NaZnN (P4/nmm)
functional: DFT (r2SCAN)
net moment: 0.00 μB per atom

CsAlO2 (cesium aluminate) (Fd-3m)
functional: DFT (r2SCAN)
volume: 16.8 Å³ per atom
experiment: volume 16.60 Å³/atom (diffraction)

La2ScCrO6 (C2/c)
functional: DFT (r2SCAN)
net moment: 0.00 μB per atom

PtS2Cl6 (P-1)
functional: r²SCAN+D4
density: 3.44 g/cm³
energy above competing phases: 55 meV/atom